Calculated properties

Within r2SCAN, TiSn2O4 (P42/mbc) is found to have a cell volume per atom of 15.4 Å^3/atom.
Within r2SCANh, PbZn16Ge8Si7N32 (P1) is found to have a cell volume per atom of 11.0 Å^3/atom.
Hf15RuO32 (P1) was studied in r2SCAN, where its cell volume per atom equals 11.1 Å^3/atom.
Within r2SCAN, CaAl2Ge2 (P-3m1) is found to have a cell volume per atom of 21.5 Å^3/atom. When it is measured, the volume is 21.68 Å³/atom (293 K, diffraction).
Within r2SCAN, Nb2VC2 (C2/m) is found to have a cell volume per atom of 12.1 Å^3/atom.
SbTe2 (C2/m) was studied in rev-vdW-DF2, where its cell volume per atom equals 33.6 Å^3/atom.
AgAu5 (Cm) was studied in r2SCAN, where its cell volume per atom equals 17.5 Å^3/atom.
Cs3Au (C2/m) was studied in r2SCAN, where its cell volume per atom equals 80.4 Å^3/atom.
ScPtAl (Pnma) was studied in r2SCAN, where its cell volume per atom equals 17.4 Å^3/atom.
Within r2SCAN, Ba2ZnN2 (I4/mmm) is found to have a cell volume per atom of 22.5 Å^3/atom. When it is measured, the volume is 22.51 Å³/atom (diffraction).
Within r2SCAN+rVV10, Y3SiS2 (Immm) is found to have a cell volume per atom of 22.4 Å^3/atom.
Within r2SCAN, Hf3TaFe8 (P3m1) is found to have a cell volume per atom of 14.3 Å^3/atom.
K3Hg8In3 (Immm) was studied in r2SCAN+rVV10, where its cell volume per atom equals 27.7 Å^3/atom.
HfTe2 (hafnium ditelluride) (P-3m1) was studied in optB86b-vdW, where its cell volume per atom equals 29.8 Å^3/atom.
C15 HfNi2 was studied in PBEsol, where its cell volume per atom equals 13.3 Å^3/atom. Experiment gives it a volume of 13.72 Å³/atom (diffraction).
Within PBEsol, Ti2W (P-3m1) is found to have a cell volume per atom of 15.9 Å^3/atom.